Calculated properties

1. C15 NaAu2, pressure: 7.5 GPa: PBE volume 19.2 Å³/atom; vs measured: NaAu2 (Fd-3m) at ambient pressure: volume = 20.16 Å³/atom (diffraction)
2. Pb5C4Ge (space group R3m, No. 160): LDA volume 19.2 Å³/atom